When MgTi2N3 (space group P-3m1) is calculated with r²SCAN, the V/N is 10 A^3/atom.

We ran DFT-LDA on monoclinic MgPdS2 (space group #12) and found that its V/N is 18 A^3/atom.

We ran r²SCAN on CuAlSi2As4 (space group I-42m) and found that its V/N is 21 A^3/atom.

When cubic IrCdBi (space group #216) is calculated with r2SCAN+rVV10, the V/N is 22 A^3/atom.

We ran r2SCAN+rVV10 on tetragonal CsTlIn2O4 (space group #82) and found that its V/N is 19 A^3/atom.

When monoclinic Be2AlVO6 (space group #8) is calculated with r²SCAN, the V/N is 8 A^3/atom.

When orthorhombic MgSnAsP (space group #24) is calculated with r²SCAN, the V/N is 26 A^3/atom.

We ran r²SCAN on tetragonal Sm5Ir3 (space group #130) and found that its V/N is 25 A^3/atom.

We ran r²SCAN on trigonal NiVTeBr2 (space group #164) and found that its V/N is 25 A^3/atom.

When Te7S2 (space group P-3m1) is calculated with r2SCAN+rVV10, the V/N is 30 A^3/atom.

When Be2AlPN4 (space group P-4m2) is calculated with HSE, the V/N is 8 A^3/atom.

We ran r2SCAN+U on orthorhombic CaCu2O3 (space group #51) and found that its V/N is 12 A^3/atom.

When CoB (space group Cmcm) is calculated with r²SCAN, the V/N is 8 A^3/atom. As measured, CoB (Pnma) has a volume of 7.86 Å³/atom (diffraction).

When Sc2MgIr2Sb2 (space group R-3m) is calculated with r²SCAN, the V/N is 23 A^3/atom.

When orthorhombic KFePtO4 (space group #59) is calculated with r2SCAN+U, the V/N is 15 A^3/atom.

When rhombohedral La3Mg2As2S2 (space group #166) is calculated with r2SCAN+rVV10, the V/N is 24 A^3/atom.

When triclinic NaBa4Ge2ON5 (space group #2) is calculated with r²SCAN, the V/N is 19 A^3/atom.

When hexagonal Na2Ba2O (space group #194) is calculated with r²SCAN, the V/N is 42 A^3/atom.

When InGaS2 (space group Pmn21) is calculated with r2SCAN+rVV10, the V/N is 22 A^3/atom.

When tetragonal Tl2CuO4 (space group #88) is calculated with r2SCAN+U, the V/N is 14 A^3/atom.

We ran rev-vdW-DF2 on hexagonal NaWN2 (space group #194) and found that its V/N is 11 A^3/atom.

When orthorhombic HgZn2Al2 (space group #71) is calculated with optB86b-vdW, the V/N is 17 A^3/atom.

We ran r2SCAN+rVV10 on orthorhombic ordered Ga0.2Al0.8As (space group #36) and found that its V/N is 23 A^3/atom.

When tetragonal AgMgBeAlTe4 (space group #82) is calculated with r2SCAN+rVV10, the V/N is 29 A^3/atom.

When rhombohedral NaTa3Ir3CuSnGeSb2 (space group #160) is calculated with r²SCAN, the V/N is 19 A^3/atom.

We ran r²SCAN on orthorhombic Zn2AsN3 (space group #44) and found that its V/N is 11 A^3/atom.

We ran r²SCAN on Hf3CS2 (space group P63/mmc) and found that its V/N is 16 A^3/atom.

We ran HSE on monoclinic Hg2WO4 (space group #15) and found that its V/N is 17 A^3/atom.

When CrVO3 (space group R3c) is calculated with r2SCAN+U, the V/N is 10 A^3/atom.

When V4ReSi3 (space group I4/mcm) is calculated with r²SCAN, the V/N is 13 A^3/atom.

We ran r²SCAN on LaPt4Ag (space group F-43m) and found that its V/N is 19 A^3/atom.

When Cu3FeTa3O12 (space group R-3) is calculated with r2SCAN+U, the V/N is 11 A^3/atom.